{"formula": "rhombohedral Ti3C (10-14)", "sg": "R-3m, No. 166", "xc": "r2SCAN", "work function [eV]": 3.7}
{"formula": "cubic Nb8Co7Ge8", "sg": "F-43m, No. 216", "xc": "r2SCAN", "density [g/cm³]": 8.09, "energy above competing phases [meV/atom]": 77, "cohesive energy [eV/atom]": 5.45, "states at Fermi level [per eV per atom]": 0.45}
{"formula": "Mo3Sb7", "sg": "Im-3m", "xc": "r2SCAN", "net moment [μB/atom]": 0.0}
{"formula": "orthorhombic Ac2AgS", "sg": "Cmcm, No. 63", "case": "face: (0 1 0)", "xc": "r2SCAN+rVV10", "surface energy of the lowest termination of (010) [J/m²]": 0.78}
{"formula": "trigonal Co5Rh6Ge (0001)", "sg": "P-3m1, No. 164", "xc": "r2SCAN", "work function [eV]": 4.9}
{"formula": "rhombohedral La4CuAl3O12", "sg": "R-3, No. 148", "xc": "r2SCAN", "density [g/cm³]": 6.67, "energy above competing phases [meV/atom]": 27, "cohesive energy [eV/atom]": 6.48}
{"formula": "orthorhombic Y2TeO6", "sg": "P2_12_12_1, No. 19", "xc": "HSE06", "volume [Å³/atom]": 13, "expt.": "volume = 13.08 Å³/atom (293 K, diffraction)"}
{"formula": "Mg7Be15In2Te24", "sg": "P1", "case": "no spin", "xc": "HSEsol", "volume [Å³/atom]": 26}
{"formula": "face-centered cubic thallium metal", "xc": "r2SCAN", "density [g/cm³]": 11.39, "cohesive energy [eV/atom]": 2.07, "states at Fermi level [per eV per atom]": 0.593, "expt.": "Tl (P63/mmc): cohesive energy = 1.86 eV per atom (0 K); Tl (hcp, P63/mmc): density = 11.85 g/cm³ (298 K)"}
{"formula": "La13Nd6O28", "sg": "R3m", "xc": "r2SCAN", "bulk modulus [GPa]": 123}
{"formula": "monoclinic Cu16Zn8Sn8PTe7Se23Br", "sg": "Cm, No. 8", "xc": "HSEsol", "volume [Å³/atom]": 24}
{"formula": "triclinic GdAg14Cd6InSn6Te14Se14", "sg": "P1, No. 1", "xc": "r2SCAN+rVV10", "volume [Å³/atom]": 30}
{"formula": "Eu4Hf13N21", "sg": "C2/m", "xc": "r2SCAN", "remark": "the magnetic order is undecided", "largest atomic moment [μB]": 6.24, "magnetisation [T]": 0.01, "size of the spin polarisation at Fermi level [%]": 28}
{"formula": "monoclinic Zr4SnTa2O14", "sg": "C2/c, No. 15", "xc": "r2SCAN", "shear modulus [GPa]": 78, "Young's modulus [GPa]": 200}
{"formula": "Mg2V2O7", "sg": "C2/m", "xc": "r2SCAN+U", "energy of formation [eV/atom]": -2.7, "expt.": "Mg2V2O7 (triclinic, P-1): formation enthalpy = -2835.9 kJ/mol (298 K)"}
{"formula": "Na26ScNb7O32", "sg": "P1", "xc": "r2SCAN", "net moment [μB/atom]": 0.0}
{"formula": "Ca2SnO4", "sg": "Pbam", "xc": "HSE06", "calculated least direct gap [eV]": 4.62, "expt.": "band gap = 5.05 eV"}
{"formula": "cubic Rh3Hg2P", "sg": "P4_132, No. 213", "xc": "PBEsol", "net moment [μB/atom]": 0.0}
{"formula": "cubic Ni3Zn (110)", "sg": "Pm-3m, No. 221", "xc": "r2SCAN", "surface energy [J/m2]": 2.1}
{"formula": "orthorhombic BaCu2Si (121)", "sg": "Pmmn, No. 59", "xc": "r2SCAN", "surface energy [J/m2]": 0.8}
{"formula": "Sr2MgP2", "sg": "Cmc21", "xc": "LAK", "energy of formation [eV/atom]": -1.2}
{"formula": "Li3N", "sg": "P63/m", "case": "(10-11) surface", "xc": "r2SCAN", "surface energy [J/m2]": 0.6}
{"formula": "hexagonal LaSiO3F", "sg": "P-62c, No. 190", "xc": "r2SCAN", "volume [Å³/atom]": 13, "expt.": "volume = 13.15 Å³/atom (diffraction)"}
{"formula": "zinc-blende InSb", "sg": "F-43m", "xc": "HSE06", "calculated least direct gap [eV]": 0.37, "expt.": "band gap = 0.24 eV (zinc blende)"}
{"formula": "monoclinic PtInTe4", "sg": "P2/m, No. 10", "xc": "r2SCAN+rVV10", "exfoliation energy [meV/Å²]": 32.3, "exfoliation energy without the dispersion term [meV/Å²]": 15.0}
{"formula": "La15Pt44B16", "sg": "P4/mmm", "case": "interstitial H", "xc": "r2SCAN", "binding energy of one added H atom [eV]": 0.31, "volume that one added H atom takes up [Å³]": 1.9, "change of the cell's net moment with one H atom added [μB]": 0.00}
{"formula": "Hf2Au", "sg": "P63/mmc", "xc": "r2SCAN", "shear modulus [GPa]": 41, "Young's modulus [GPa]": 110}
{"formula": "orthorhombic KNbTeO6", "sg": "Ima2, No. 46", "xc": "HSE06", "calculated least direct gap [eV]": 4.57, "density [g/cm³]": 4.35, "energy above competing phases [meV/atom]": -72}
{"formula": "NiB", "sg": "Cmcm", "case": "(111) surface, slab: large", "xc": "the study of adsorption in BEEF-vdW (on RPBE's structures)", "spread of the adsorption energy of H over BEEF-vdW's ensemble [eV]": 0.09, "spread of the adsorption energy of S over BEEF-vdW's ensemble [eV]": 0.18, "spread of the adsorption energy of H less that of S over BEEF-vdW's ensemble [eV]": 0.12}
{"formula": "Pb6Bi3Nb5Se19", "sg": "Amm2", "xc": "r2SCAN+rVV10", "energy of formation [eV/atom]": -0.8}
{"formula": "Ag", "sg": "Pm-3n", "xc": "r2SCAN+rVV10", "volume [Å³/atom]": 17, "expt.": "Ag (Fm-3m): volume = 16.87 Å³/atom (diffraction)"}
{"formula": "orthorhombic ThTiN2", "sg": "Pnma, No. 62", "case": "O as a dilute alloying solute", "xc": "r2SCAN", "heat of solution of O on N's site [eV]": -5.21, "heat of solution of O on N's site at saturation [eV]": 0.82, "change of volume by one atom of O on N's site [Å³]": 0.0}